Calculated properties

| Crystal | Space group | System | Functional | Remark | Result | experimental value |
|---|---|---|---|---|---|---|
| Sn4CSi3 | Amm2 | +1% biaxial strain in the (001) plane, other dimensions held | OFR2 | - | electronic DOS in a window of about ±0.2 eV centered on the Fermi energy 0.104 states/eV per atom | - |
| fcc argon | - | (111) in-plane biaxial strain of +1.6%, no out-of-plane cell relaxation | r2SCAN+D3(BJ) | doubtful | m_h* (harmonic average over directions) 2.967 m0 | - |
| thiourea (CH4N2S) | Pnma | at 8 GPa | r2SCAN+D4 | doubtful | m_h* (harmonic average over directions) 0.974 m0 | - |
| Sn₂Pb₅Si | Pmm2, orthorhombic | - | PBEsol | - | electronic DOS in a window of about ±0.2 eV centered on the Fermi energy 0.228 states/eV per atom | - |
| MnS2 | Fd-3m | - | MS-PBEl | - | formation energy -0.61 eV/atom | MnS2 (Pa-3): formation enthalpy -223.9 kJ/mol (298 K) |
| Ti₃Co₃Ge₂Si | P-62m, hexagonal | uniaxially strained by -3% along [11-20] | PBEsol | - | magnetic moment per atom 0.00 μB/atom | - |
| Zr₄NiCu | I422, tetragonal | - | PBEsol | - | formation energy -0.24 eV/atom | - |
| Li₆LaSc | P4/mmm, tetragonal | - | PBEsol | - | volume per atom 22.3 Å³/atom | - |
| Ru3NiAl4 | Cmmm | +1.6% uniaxial strain along [001], other dimensions held | PBEsol | - | electronic DOS in a window of about ±0.2 eV centered on the Fermi energy 0.539 states/eV per atom; strain energy 3.079 meV atom⁻¹; longitudinal stress in uniaxial tension (+) or compression (−) 4.896 GPa | - |
| LuZn₂ | P6/mmm, hexagonal | - | r2SCAN | - | ρ 9.100 g/cc; mean nearest-neighbor separation 2.696 Å; lattice parameter a 4.376 Å; lattice constant c 3.364 Å; ⟨d⟩ from the Zn site to its 3 NNs 2.526 Å | - |
| BaScPd₂Sb₂ | P-3m1, trigonal | - | PBEsol | - | volume per atom 23.8 Å³/atom | - |
| CuAgIn2S3Te | Cm | - | PBEsol | - | formation energy -0.38 eV/atom | - |
| Zn₂Ga₃AlO₈ | R-3m, rhombohedral | +1.8% [1-100]/[0001] shear strain | LDA | doubtful | m_h* (harmonic average over directions) 1.958 m0 | - |
| Hf3Br2Cl4 | P3m1 | - | r2SCAN0 | - | computed smallest valence-to-conduction band gap at the same k-point 2.956 eV | - |
| silica | P2₁/c, monoclinic | - | HLE17 | - | conduction-band effective mass 0.61 m0 | SiO2 (amorphous): electron mass 0.5 m_e (film, tunnelling effective mass, thermally grown thin oxide, Fowler-Nordheim tunnelling) |
| RhSbS | Pmn21 | -1.5% uniaxial strain along [100] | PBEsol | - | computed energy band gap 0.00 eV | - |
| Ba5Ga5Sn | P-6m2 | +2.4% biaxial strain in the (0001) plane | HSEsol+SOC | - | electronic DOS in a window of about ±0.4 eV centered on the Fermi energy 0.332 states/eV per atom | - |
| La₃Ni₂S₆ | I4/mmm, tetragonal | biaxial ε_∥ = +1.2%, (001) plane | r2SCAN | - | electronic DOS in a window of about ±0.4 eV centered on the Fermi energy 0.465 states/eV per atom; strain energy 3.577 meV atom⁻¹; direction-averaged in-plane stress σ_ip (positive for tension) 2.120 GPa | - |
| TaFeGa₅ | P4/mmm, tetragonal | - | revTPSS | doubtful: it includes the strain energy of another functional's geometry | formation energy -0.18 eV/atom | - |
| copper iron sulfide | P-4m2, tetragonal | - | MS0 | doubtful | volume per atom 16.7 Å³/atom | volume 18.03 Å³/atom (diffraction) |
| Mg4Zn3O7 | R3m | -1.5% biaxial strain in the (11-20) plane | rigid-ion Morse (force field) | - | volume per atom 9.1 Å³/atom | - |
| Au₂PSe | R-3m, rhombohedral | - | RPA@r2SCAN | doubtful: it includes the strain energy of another functional's geometry | formation energy 0.24 eV/atom | - |
| Sr₂Co₂O₅ | P4/mmm, tetragonal | - | PBEsol | doubtful | power reflection coefficient at 589 nm 59.89 %; refractive index at 589 nm 1.359; optical extinction coefficient at a wavelength of 589 nm 2.826; refractive index at 193 nm 1.677; optical extinction coefficient at a wavelength of 193 nm 0.654 | - |
| CaK₂I₄ | C2/m, monoclinic | constrained to the CaTl₂I₄ lattice | HSEsol | - | computed smallest valence-to-conduction band gap at the same k-point 4.554 eV | - |
| MgLa2CoCd | P4/mmm | - | SCAN | doubtful: it includes the strain energy of another functional's geometry | formation energy -0.18 eV/atom | - |
| Hg₄SSe₂Te | Pmm2, orthorhombic | - | PET-OMAD-S (machine-learned potential) | - | ΔE relative to the P-4m2 configuration 1.093 meV atom⁻¹ | - |
| PdNiPtSi₂ | Pmc2₁, orthorhombic | biaxial ε_∥ = +2.4%, (100) plane | r2SCAN+SOC | - | electronic DOS in a window of about ±0.2 eV centered on the Fermi energy 0.196 states/eV per atom | - |
| Sc₂CoAs | Amm2, orthorhombic | - | MACE-MPA-0 (machine-learned potential) | - | polycrystalline shear modulus in the Voigt-Reuss-Hill approximation 48.18 GPa; Hill-averaged Young's modulus 124.4 GPa; Voigt-Reuss-Hill Poisson ratio ν_VRH 0.291; polycrystalline longitudinal sound velocity 5.545 km s⁻¹; polycrystalline transverse sound velocity 3.009 km s⁻¹; Debye temperature from elastic wave velocities 385.3 K | - |
| C6H2F4 | P21/c | - | r2SCAN+D3(BJ) | doubtful | m_h* (harmonic average over directions) 3.314 m0 | - |
| CoPtGeSi | Pmc2₁, orthorhombic | +1.8% [001]/[100] shear strain | r2SCAN | - | mean nearest-neighbor separation 2.343 Å; distance from cobalt to the closest atom in its first coordination shell 2.304 Å; longest Co bond length in the first coordination shell 2.925 Å | - |
| MgMn2PbO6 | R3 | - | vdW-DF-cx | - | magnetic moment per atom 0.60 μB/atom | - |
| Cd₅S₂SeTe₂ | I4mm, tetragonal | - | LDA | - | electronic DOS in a window of about ±0.2 eV centered on the Fermi energy 0.155 states/eV per atom | - |